DFT results

rhombohedral ordered Sc0.5Al0.5N [R3m], (0001) in-plane biaxial strain of +1% by DFT (PBEsol) => computed band gap 2.90 eV
orthorhombic AgYSSe [Cmm2], uniaxially strained by +2.25% along [010], zero transverse strain by r2SCAN+D3(BJ)-ATM => computed band gap 1.29 eV
tetragonal Sb2O2Se [I4/mmm] by SCAN => computed band gap 0.25 eV
tetragonal AlZr4Ge [I422] by hybrid DFT (HSE06) => computed band gap 0.00 eV
Mg2VTaN4 [P2/m] by vdW-DF-cx => computed band gap 0.00 eV
IrPdCuGa [F-43m], +1% biaxial strain in the (001) plane by HSEsol+SOC => computed band gap 0.00 eV
cubic AlZnMg6 [Pm-3] by N12-SX => computed band gap 0.00 eV
tetragonal Sr2LiPO [P4/mmm], lattice fixed to that of LiSr2AsO by hybrid DFT (HSE06) => computed band gap 0.79 eV
anticotunnite dilithium oxide by hybrid DFT (HSE06) => computed band gap 7.43 eV [lab value: Li2O (Fm-3m): band gap 8.0 eV (single crystal)]
tetragonal NiPtZr2Ge2 [P-4m2], lattice fixed to that of Ti2PtNiGe2 by BLYP => computed band gap 0.37 eV
tetragonal Sn3AgBa [I4mm], lattice fixed to that of BaCuSn3 by hybrid DFT (HSE06) => computed band gap 0.00 eV
tetragonal TaNaK2O8 [I-42m] by hybrid DFT (HSE06) => computed band gap 5.29 eV
Mn4Co4BiSb3 [P-43m], on the lattice of Mn4Rh4BiSb3 by AM05 => computed band gap 0.00 eV
triclinic ordered SeIBr0.5Cl0.5 [P1] by HSE06+D3(BJ) => computed band gap 1.64 eV
B2 GaCo, (111) in-plane biaxial strain of +2% by LAK => computed band gap 0.00 eV
MgIr2 [Fd-3m] by hybrid DFT (HSE06) => computed band gap 0.00 eV
rhombohedral ZrLuN2 [R-3m] by optB86b-vdW => computed band gap 0.00 eV
monoclinic ordered HgS0.8Se0.2 [Cm] by N12-SX => computed band gap 0.19 eV
monoclinic ordered Sn0.25Si0.75 [C2/m] by DFT (r2SCAN) => computed band gap 0.26 eV
hexagonal AlAu2Hf [P63/mmc] by DFT (r2SCAN) => computed band gap 0.00 eV
InAlPAs [Pmm2], -0.75% uniaxial strain along [001] by hybrid DFT (HSE06) => computed band gap 1.66 eV
tetragonal barium tungsten oxide by LMBJ => computed band gap 5.84 eV
rhombohedral B2Ga2Al3P7 [R3m], lattice fixed to that of B2Ga2Al3As7 by DFT (PBEsol) => computed band gap 0.69 eV
trigonal ordered YGa0.5Al0.5N2 [P3m1] by DFT (PBEsol) => computed band gap 1.48 eV
tetragonal NiPtIr2 [I-4m2], +1.5% biaxial strain parallel to (001), zero out-of-plane strain by vdW-DF-cx => computed band gap 0.00 eV
trigonal Cs3FBr2 [P-3m1] by DD-r2SCANH => computed band gap 7.43 eV
ThOHCl [R-3m] by RS-DDH => computed band gap 5.90 eV
cubic Rh2ZrSc [Fm-3m] by DFT (LDA) => computed band gap 0.00 eV
chalcopyrite zinc germanium diarsenide [I-42d], (001) in-plane biaxial strain of +2.4% by DFT (r2SCAN) => computed band gap 0.33 eV [lab value: unstrained ZnGeAs2 (I-42d): band gap 1.15 eV]
orthorhombic dicobalt nitride [Pnnm], +1.8% shear, axes [001] and [100] by hybrid DFT (HSE06) => computed band gap 0.00 eV
rhombohedral In2LaCsI6 [R3], (0001) in-plane biaxial strain of -0.8% by TASK => computed band gap 2.65 eV
cubic NbLi3S4 [P-43m] by DFT (LDA) => computed band gap 2.73 eV